Calculated properties

| formula | symmetry | case | theory | remark | result | experiment |
|---|---|---|---|---|---|---|
| YZrCu2Ga2 | P-6m2 | - | r²SCAN+SOC | - | volume 18 Å³ per atom | - |
| Sr2CN2F2 | P-3m1 | ε_[1-100] = -1%, uniaxial | r²SCAN | - | lowest optical phonon at the zone centre (negative if imaginary) 69.60 cm⁻¹ | - |
| NaSbTe2 | R-3m | - | PET-OMAD-S+D3(BJ) (machine-learned potential) | - | energy of formation -0.4 eV per atom | - |
| Hg6S2Se3Te | P3m1 | - | r²SCAN | - | lowest optical phonon at the zone centre (negative if imaginary) 13.69 cm⁻¹ | - |
| Ag3SbO4 | P-43n | - | LAK | - | density of states within about 0.4 eV of the Fermi level 0.368 states/eV per atom | - |
| Hg4Zn2S3Se3 | P3m1 | - | r²SCAN | - | calculated band gap 0.0 eV | - |
| ZrCo4Sn | F-43m | - | LDA+SOC | - | density of states within about 0.2 eV of the Fermi level 1.571 states/eV per atom; largest spin moment on one atom 0.722 μB; largest orbital moment on one atom, in size 0.059 μB | - |
| SrTiF6 | Fm-3m | - | WC | doubtful | mean electron mass 5.05 electron masses | - |
| K2PI5 | I4mm | - | r²SCAN | - | mean electronic relative permittivity 4.268; long-wavelength refractive index (mean over directions) 2.066; birefringence (extraordinary less ordinary index) -0.312 | - |
| Rb2AsF5 | I4mm | - | HSE06 | - | energy of formation -2.6 eV per atom | - |
| Mg2CdS3 | Cc | constrained to the Mg2ZnS3 lattice | r²SCAN+D3(BJ) | - | calculated smallest direct gap 3.496 eV | - |
| CuMoO4-III | P-1 | biaxial ε∥ = -4.5%, (010) plane | r²SCAN | not the ground state | lowest optical phonon at the zone centre (negative if imaginary) 121.4 cm⁻¹ | - |
| wurtzite BAs | - | under 12 GPa pressure | GFN1-xTB (tight binding) | - | volume 12 Å³ per atom | BAs (F-43m) at ambient pressure: volume = 13.63 Å³/atom (diffraction) |
| NiSn | P63/mmc | -0.75% uniaxial strain along [0001] | OFR2 | - | calculated band gap 0.0 eV | - |
| Lu2AsBi | R-3m | - | OFR2 | - | calculated band gap 0.0 eV | - |
| Ti4ZnCoN2 | Amm2 | biaxial ε∥ = +1.2%, (010) plane | LDA | - | calculated band gap 0.0 eV | - |
| MoPtTe4 | P-3m1 | - | LDA (VWN) | - | density of states within about 0.2 eV of the Fermi level 0.689 states/eV per atom; spin polarisation near the Fermi level 9.02 %; largest spin moment on one atom 0.122 μB | - |
| AsGa3N4 | R3m | - | r²SCAN | - | density of states within about 0.2 eV of the Fermi level 0.476 states/eV per atom | - |
| Sr2SnSe3 | P-3m1 | - | MS0 | - | energy of formation -1.6 eV per atom | - |
| AlScGa | P63/mmc | - | HSE06 | - | energy of formation -0.4 eV per atom | - |
| Ba2SeS5 | C2 | - | HSE06 | - | calculated band gap 1.9 eV | - |
| HCl | Cmc21 | under 1 GPa pressure | HSE06+BSE | - | binding energy of the lowest direct exciton 1.978 eV; energy of the lowest bright exciton 6.282 eV; refractive index at 589 nm with excitons 1.736 | - |
| Fe3PtPd2 | Cmmm | - | MACE-MPA-0 (machine-learned potential) | - | lowest optical phonon at the zone centre (negative if imaginary) 96.50 cm⁻¹ | - |
| Ti3Al | I4/mmm | - | HISS | - | density of states within about 0.2 eV of the Fermi level 0.570 states/eV per atom; mean Fermi velocity 3.784 10⁵ m/s | - |